First-principles data

NaInS2 (space group I-42d)
functional: DFT-PBEsol
average volume per atom: 26 Å^3/atom
measured: NaInS2 (R-3m): volume 20.76 Å³/atom (diffraction)

VNbO4 (space group Cmmm)
functional: DFT-r2SCAN
net magnetization: 0.3 μB per atom

PuOs2Si2 (space group I4/mmm)
functional: DFT-r2SCAN
DOS within ~0.2 eV of E_F: 0.783 states/eV per atom
spin polarization ratio near the Fermi energy: 20.92 %
maximum spin magnetic moment on a single atom: 5.055 Bohr magnetons

KHBr2 (space group I4/mcm), +1.5% shear strain between [001] and [100]
functional: DFT-r2SCAN
electron effective mass m*: 0.36 mₑ

P (space group Pa-3), pressure: 1.5 GPa
functional: MS1
remark: doubtful
DOS within ~0.4 eV of E_F: 0.326 states/eV per atom

monoclinic AlNbO4
functional: DFT-r2SCAN
average volume per atom: 12 Å^3/atom

CoFe (space group P-3m1)
functional: EAM (force field)
average volume per atom: 11 Å^3/atom
measured: CoFe (Pm-3m): volume 11.66 Å³/atom (diffraction)

Ta3MoO8 (space group I4/mmm)
functional: DFT-HSE06
net magnetization: 0.4 μB per atom